crystal  space group  method  modulus of rigidity [GPa]  E-modulus [GPa]  measured
Bi4GeTe7  P-3m1  r2SCAN+rVV10  21  51  -
nickel titanium trioxide  C2/m  DFT-r2SCAN  57  151  -
iron platinum  Pmma  DFT-r2SCAN  72  195  FePt (P4/mmm): shear modulus 90.5 GPa (293 K, electromagnetic acoustic resonance), Young's modulus 237.2 GPa (293 K, electromagnetic acoustic resonance)
PrIF2  R-3m  r2SCAN+rVV10  21  53  -
Ca3Ag2Ga9 intermetallic  Immm  DFT-r2SCAN  44  108  -
K2Pt intermetallic  I4/mcm  r2SCAN+rVV10  10  26  -
LiCuMgSiSe4  I-4  r2SCAN+rVV10  21  57  -
LaTa2O5N  Pnma  DFT-r2SCAN  90  231  -